Calculated properties

| Formula | Symmetry | System | Method | Remark | Result | expt. |
|---|---|---|---|---|---|---|
| Y$_{3}$MoO$_{6}$ | #148 | - | PET-OMat-S (machine-learned potential) | - | cell volume per atom 14.5 Å³/atom | - |
| LaNaOSe | #129 | keeping the LaAgOSe lattice | PBEsol | without LO-TO splitting | top zone-centre optical mode 470 1/cm | - |
| Li$_{2}$Ta$_{2}$SeS$_{3}$ | #156 | +1.5% uniaxial deformation along [1-100], cell otherwise fixed | r2SCAN | - | min. optical phonon freq. at Γ (imag. as negative) 42.75 1/cm; average high-frequency dielectric constant 11.27; long-wavelength refractive index n$_{∞}$ averaged over polarisation directions 3.357 | - |
| MnIrCoPb | F-43m | at 12 GPa | HISS | without LO-TO splitting | top zone-centre optical mode 233 1/cm | - |
| Cs$_{2}$SnClBr$_{5}$ | #107 | - | PBEsol | - | isotropic shear modulus μ (Hill approximation) 6.12 GPa; polycrystalline Young's modulus (Hill) 15.45 GPa; single-crystal elastic constant C11 20.23 GPa; single-crystal elastic constant C12 4.65 GPa; single-crystal elastic constant C13 7.84 GPa | - |
| ZrTi$_{5}$Zn$_{2}$In$_{4}$ | #107 | - | BEEF-vdW | - | average DOS within approximately ±0.4 eV of the Fermi level 0.969 states/eV per atom; formation energy referenced to the P4/mmm phases of Zr$_{3}$ZnIn$_{2}$ and Ti$_{3}$ZnIn$_{2}$ 4.812 meV atom⁻¹ | - |
| Ta$_{2}$CuRuNi$_{2}$Ga$_{2}$ | #21 | - | PBEsol | - | min. optical phonon freq. at Γ (imag. as negative) 51.76 1/cm | - |
| CdHg5S4Te2 | P3m1 | +3% uniaxial strain along [11-20], other dimensions held | HISS | - | calculated band gap 0.00 eV | - |
| PbGeSi$_{6}$ | #38 | - | GFN1-xTB (tight binding) | without LO-TO splitting | top zone-centre optical mode 451 1/cm | - |
| rhombohedral germanium selenide | - | - | PET-OMAD-S (machine-learned potential) | - | single-crystal elastic constant C44 39.28 GPa; highest Gamma-point phonon wavenumber of the calculated cell 142.9 1/cm; ν$_{VRH}$ 0.237; speed of sound (longitudinal, polycrystalline) 3.609 km s⁻¹; isotropic aggregate V$_{S}$ 2.119 km s⁻¹; Θ$_{D}$ (elastic) 249.5 K | - |
| MgHg$_{4}$Se$_{5}$ | #160 | keeping the MgCd$_{4}$Se$_{5}$ lattice | B3LYP+SOC | - | calculated E$_{g}$^dir 0.267 eV | - |
| KBaYWO6 | F-43m | - | PET-OMAD-S (machine-learned potential) | - | speed of sound (longitudinal, polycrystalline) 6.210 km s⁻¹; isotropic aggregate V$_{S}$ 3.494 km s⁻¹; Θ$_{D}$ (elastic) 476.2 K | - |
| Ga3AlBAs5 | Imm2 | - | PBEsol | - | m$_{e}$* 0.09 mₑ | - |
| Li$_{6}$OTe$_{2}$ | #164 | - | r2SCAN | - | m$_{e}$* 0.61 mₑ | - |
| TaFePtPd | #119 | +2% biaxial strain parallel to (001), zero out-of-plane strain | r2SCAN | - | average nearest-neighbor distance 2.781 Å; minimum first-shell coordination distance d$_{min}$ of Fe 2.781 Å; maximum first-shell Fe–neighbour separation r$_{max}$ 2.797 Å | - |
| CaMg$_{2}$NSb | #123 | - | PET-OMat-S+D3(BJ) (machine-learned potential) | - | min. optical phonon freq. at Γ (imag. as negative) 85.19 1/cm | - |
| Heusler Co$_{2}$MnGa | #225 | - | HSE06 | - | total magnetic moment per atom 1.89 μB per atom | saturation moment per atom 1.01 μB (L21, spontaneous magnetisation at 4.2 or 5 K) |
| Zn$_{2}$GeO$_{4}$ (zinc germanate) | #74 | - | N12 | - | cell volume per atom 10.4 Å³/atom | Zn2GeO4 (R-3): volume 13.41 Å³/atom (diffraction) |
| Ga2Al2AsBi3 | P3m1 | - | PBEsol | - | isotropic shear modulus μ (Hill approximation) 22.75 GPa; polycrystalline Young's modulus (Hill) 58.64 GPa; single-crystal elastic constant C11 77.32 GPa; single-crystal elastic constant C12 34.28 GPa; single-crystal elastic constant C13 23.71 GPa; single-crystal elastic constant C33 98.44 GPa | - |
| MgGa$_{2}$GeN$_{4}$ | #121 | - | HSE06+BSE | - | refractive index at 589 nm including excitonic effects 2.349 | - |
| CoNiCuAl2 | P3m1 | +1.5% shear strain between [0001] and [1-100] | rSCAN | - | calculated band gap 0.00 eV | - |
| Cd$_{2}$OTe | #122 | under biaxial strain of +1.5% in the (001) plane | PBEsol | without LO-TO splitting | top zone-centre optical mode 400 1/cm | - |
| Mg$_{2}$Hg$_{2}$Se$_{3}$S | #6 | - | PBEsol | - | cell volume per atom 26.6 Å³/atom | - |
| MgZn$_{2}$Se$_{2}$Te | #156 | - | PBEsol | - | formation energy -0.66 eV/atom | - |